DFT results

MnAu5Ni6 (space group Pmm2, orthorhombic) by DFT-PBEsol (remark: doubtful) -> magnetization M 0.49 μB per atom
Au4GeSb3 (space group Pm-3m, cubic), neutral vacancy on the gold sublattice (next to 6 Sb), 32-atom cell, from the pure elements by LAK (remark: doubtful: it includes the strain energy of another functional's geometry) -> energy of formation 0.05 eV
Pt2NiCu3(100) (space group C2/m, monoclinic), 15.6 Å film by SevenNet-l3i5 (machine-learned potential) -> γ_surf 1.88 J/m^2
MgPd2Ga (space group P4/mmm, tetragonal), neutral magnesium on the palladium site, 32-atom cell, from the pure elements by DFT-HSE06 (remark: doubtful: it includes the strain energy of another functional's geometry) -> energy of formation 1.56 eV
InAl3P2Sb2 (space group Cmm2), Se substituting for Sb, 1 in 8 by DFT-HSE06 (remark: doubtful: it includes the strain energy of another functional's geometry) -> substitution energy -0.25 eV
ZrNiCuAl (space group P-3m1), neutral Ni vacancy, 32-atom cell by DFT-HSE06 -> DOS within ~0.4 eV of EF 0.414 states/eV per atom
ThCr2Si2-type NdCo2P2 by DFT-PBEsol -> cell parameter a 3.785 Å, cell length c 9.742 Å, ρ_calc 7.711 g/cc, mean distance to the closest neighbouring atom 2.366 Å, minimum atomic pair distance r_min 2.215 Å [experiment: a = 3.891, c = 9.687 Å (295 K, powder X-ray diffraction)]
SrLa2(10-11) (space group P-3m1, trigonal), 18.6 Å film by r2SCAN+D4 -> DOS within ~0.2 eV of EF 1.491 states/eV per atom